Simulation summary

[r2SCAN] La4Mg3Al intermetallic (#166): volume = 30.3 Å³ per atom
[r2SCAN+U] barium copper tin oxide BaCu3Sn4O12 (#204): volume = 11.6 Å³ per atom
[r2SCAN] SrTi2As2O (P4/mmm): volume = 19.1 Å³ per atom
[r2SCAN] tristrontium aluminate (#139): volume = 12.9 Å³ per atom
[r2SCAN+rVV10] Sn5S4Cl2 (#28): volume = 28.9 Å³ per atom
[r2SCAN+rVV10] gallium selenide Ga2Se5 (#87): volume = 24.3 Å³ per atom
[HSE06+D3] Ge3Te4 (#166): volume = 25.4 Å³ per atom
[r2SCAN] Cu7Ag (Pmmm): volume = 12.2 Å³ per atom
[r2SCAN+rVV10] YGeTe4 (#36): volume = 31.8 Å³ per atom
[r2SCAN] Ba2PtAu intermetallic (#38): volume = 31.5 Å³ per atom
[r2SCAN] Ta8InC4 (C2/m): volume = 14.3 Å³ per atom
[r2SCAN+U] Sr2CuAs2O8 (C2/m): volume = 12.8 Å³ per atom
[r2SCAN] Sm2Pd4Ga3 intermetallic (#64): volume = 18.3 Å³ per atom
[r2SCANh] La2O2(SO4) (C2/c): volume = 13.7 Å³ per atom
[r2SCAN+rVV10] Sc5P3 (P63/mcm): volume = 17.8 Å³ per atom
[r2SCAN] ordered In0.75Al0.25Bi (#215): volume = 36.9 Å³ per atom
[r2SCAN+rVV10] Sn(OH)Br (#12): volume = 18.4 Å³ per atom
[r2SCAN+rVV10] Ag2HgSnSe3S (Cm): volume = 26.6 Å³ per atom
[r2SCAN] UTcC2 (Pnma): volume = 12.3 Å³ per atom
[r2SCAN] zirconium tin germanide ZrSnGe (#63): volume = 20.6 Å³ per atom
[r2SCAN+rVV10] scandium bismuth oxide Sc2BiO (#129): volume = 18.5 Å³ per atom
[r2SCAN] Ag2CdSiS4 (#121): volume = 22.3 Å³ per atom
[r2SCAN] potassium lithium lead oxide KLi3PbO4 (#2): volume = 12.3 Å³ per atom [observed: volume = 12.34 Å³/atom (diffraction)]
[r2SCAN+rVV10] lanthanum yttrium sulfide LaY3S6 (#148): volume = 26.7 Å³ per atom